optB86b-vdW run on monoclinic ZnAs₂ finished: volume = 23.5 Å³/atom [experimental value: volume 23.29 Å³/atom (diffraction)]
LAK run on KSi₂P₃ (space group No. 15) finished: volume = 22.8 Å³/atom [experimental value: volume 22.44 Å³/atom (296 K, diffraction)]
PBE+D3 run on Sm4GaSbS9 (space group Aea2) finished: volume = 22.2 Å³/atom [experimental value: volume 22.52 Å³/atom (293 K, diffraction)]
r²SCANh run on zircon-type HoPO₄ finished: volume = 11.7 Å³/atom [experimental value: volume 11.86 Å³/atom (diffraction)]